With DFT-PBEsol, we obtain for δ-tantalum nitride a volume of 10.5 Å³ per atom. When TaN (P6/mmm) is measured, the volume is 11.31 Å³/atom (diffraction).
With DFT-r2SCAN, we obtain for Sr(NO3)2 in Pa-3 a static dielectric constant of 5.6. In experiments on it, the static permittivity is 5.33 (cubic, at 167 kHz).
Calculations on Ca(OH)2 in P-3m1 with r²SCAN+D4 yield a calculated band gap of 4.96 eV.
Calculations on lutetium (Lu) in P63/mmc, no. 194 with r²SCAN+D3 yield a net magnetic moment of 0.57 μB per atom.
With vdW-DF-cx, we obtain for stannite-type copper cadmium tin selenide a lattice constant a of 5.837 Å and a lattice constant c of 11.441 Å. When it is measured, a = 5.832 Å (tetragonal).
With SCAN, we obtain for pyrochlore yttrium dititanate an elastic constant C33 of 363 GPa, an elastic constant C44 of 107 GPa and an elastic constant C66 of 107 GPa. In the lab, Y2Ti2O7 (Fd-3m) shows a C44 of 97.2 GPa (at room temperature, by resonant ultrasound spectroscopy, on a single crystal).
Calculations on MAX-phase GaNTi2 with SCAN yield a bulk modulus of 176 GPa. When it is measured, the bulk modulus is 189 GPa (powder, synchrotron XRD in a diamond anvil cell to 50 GPa).
With DFT-PBE, we obtain for CdCl2-type NiI2 in R-3m (remark: in its own antiferromagnetic order) a net magnetic moment of 0.00 μB per atom.
Calculations on Cs2HgSe2 in Pbam with r²SCAN+D3 yield a lattice constant a of 8.250 Å, a lattice constant b of 10.335 Å and a lattice constant c of 4.750 Å. Experiment gives it a = 8.185, b = 10.33, c = 4.711 Å (100 K, diffraction, on the paper's own axes).
With revPBE+D3, we obtain for C14 Laves phase Cr2Ti a lattice constant a of 4.806 Å and a lattice constant c of 7.698 Å. When it is measured, a = 4.932, c = 7.961 Å (γ2, hexagonal high-temperature form, X-ray diffraction).
Calculations on tetragonal lanthanum oxychloride in P4/nmm, no. 129 with r²SCAN+D4 yield a lattice constant a of 4.109 Å and a lattice constant c of 6.913 Å. Measurements on it find a = 4.11, c = 6.87 Å (PbFCl type).
With DFT-PBE, we obtain for C15 Fe2Y in Fd-3m, no. 227 a net magnetic moment of 1.06 μB per atom. As measured, it has a saturation moment per atom of 0.967 μB (0 K).
Calculations on boron sulfide-I with MS2 yield a calculated least direct gap of 2.75 eV.
With PBE+D3, we obtain for potassium tetrasilicate wadeite a formation energy of -2.69 eV per atom. As measured, K2Si4O9 (phase not stated) has a formation enthalpy of -4315.8 kJ/mol (298 K).
With PBE0, we obtain for C15 Al2Ca an isotropic shear modulus of 41.3 GPa, an isotropic Young's modulus of 101 GPa, an isotropic Poisson's ratio of 0.218, an elastic constant C11 of 121 GPa, an elastic constant C12 of 28.5 GPa and an elastic constant C13 of 28.5 GPa. When it is measured, the Young's modulus is 85.5 GPa (nanoindentation) and the C11 is 97 GPa.
Calculations on B3Cr5 in I4/mcm, no. 140 with AM05 yield a spin moment of Cr of 0.00 μB.
With r²SCAN+D4, we obtain for tetragonal potassium azide in I4/mcm, no. 140 a static dielectric constant of 5.1. When KN3 (I4/mcm) is measured, the static permittivity is 6.9.
With RPBE, we obtain for Cs2Se8Sn3Zn in P212121, no. 19 (remark: it relaxed far from the starting structure) a volume of 42.3 Å³ per atom. Experimentally, it has a volume of 32.44 Å³/atom (293 K, diffraction).
Calculations on orthorhombic terbium manganite with rev-vdW-DF2 yield a volume of 11.3 Å³ per atom. Measurements on it find a volume of 11.49 Å³/atom (diffraction).
With DFT-PBE, we obtain for CdCs2Se8Sn3 in P212121, no. 19 a lattice constant a of 8.148 Å, a lattice constant b of 13.722 Å and a lattice constant c of 18.938 Å. As measured, it has a = 7.934, b = 12.734, c = 18.539 Å (293 K, diffraction, on the paper's own axes).
Calculations on Cu6La4MnS10 in P-1, no. 2 with r²SCAN+D3 (remark: D3 may have made this false) yield a lattice constant a of 6.548 Å, a lattice constant b of 7.270 Å, a lattice constant c of 8.768 Å, a cell angle α of 83.58 degrees, a cell angle β of 74.33 degrees and a cell angle γ of 89.91 degrees.
With PBE0, we obtain for CsSbSe2 in P21/c, no. 14 a calculated least direct gap of 2.83 eV.
With revPBE+D3, we obtain for natisite-type GeLi2O5Ti a lattice constant a of 6.619 Å and a lattice constant c of 4.422 Å. Measurements on it find a = 6.611, c = 4.437 Å (X-ray powder diffraction).
With BEEF-vdW, we obtain for fluorite cadmium fluoride a bulk modulus of 85 GPa. Experiment gives it a bulk modulus of 100.56 GPa (fluorite, 295 K, isothermal, ultrasonic pulse).
With r²SCANh, we obtain for avicennite (thallic oxide) a lattice constant a of 10.545 Å. In experiments on it, a = 10.591 Å (cubic).
Calculations on C15 NbCr2 in Fd-3m with DFT-PBEsol yield a net magnetic moment of 0.00 μB per atom.
Calculations on Ruddlesden-Popper Sr2TiO4 in I4/mmm (on the r2SCAN structure) with r²SCAN with its own U and V yield a calculated band gap of 3.94 eV. In the lab, it shows a band gap of 3.52 eV (powder, 295 K, diffuse reflectance).
Calculations on RhTi in P4/mmm, no. 123 with PBE+D3 yield a volume of 14.4 Å³ per atom. In experiments on it, the volume is 14.60 Å³/atom (diffraction).
With DFT-r2SCAN, we obtain for β-FeSe in P4/nmm a formation energy of -0.41 eV per atom. Experimentally, it has a formation enthalpy of -69 kJ/mol (298 K).
Calculations on filled skutterudite P12PrRu4 with HSE06+D3 yield an isotropic shear modulus of 121 GPa, an isotropic Young's modulus of 302 GPa, an isotropic Poisson's ratio of 0.251, an elastic constant C11 of 359 GPa, an elastic constant C12 of 124 GPa and an elastic constant C13 of 124 GPa.
Calculations on AgHf in P4/nmm, no. 129 with r²SCAN+rVV10, corrected for spin-orbit coupling yield a formation energy of -0.12 eV per atom.
Calculations on Ru2Si2U in I4/mmm, no. 139 with BEEF-vdW yield a formation energy of -0.74 eV per atom.